DFT results

[PET-OMAD-S (machine-learned potential)] MgZnCd8Se10 [Pm]: volume = 27.4 A^3/atom
[r²SCAN] TiNbC2 [P4/mmm]: volume = 10.7 A^3/atom
[GGA-PBE] Cu: volume = 12.0 A^3/atom; vs measured: volume 11.81 Å³/atom (diffraction)
[r²SCAN] BaCa3Ti4O12 [Im-3m]: volume = 11.8 A^3/atom
[r²SCAN] Zn3SSe2 [R3]: volume = 21.6 A^3/atom
[GGA-PBE] SiGeN2O [Cc]: volume = 13.2 A^3/atom
[r²SCAN] SrHF [F-43m]: volume = 16.4 A^3/atom
[GGA-PBEsol] TaW2Mo3 [Cmm2]: volume = 15.8 A^3/atom
[r²SCAN] zinc-blende GaSb [F-43m]: volume = 28.9 A^3/atom
[SevenNet-l3i5 (machine-learned potential)] InSb: volume = 36.7 A^3/atom; vs measured: volume 34.12 Å³/atom (diffraction)
[GGA-PBE] Ni2P [P-62m]: volume = 11.2 A^3/atom; vs measured: volume 11.17 Å³/atom (diffraction)
[GGA-PBEsol] TiAl [C2/m]: volume = 15.9 A^3/atom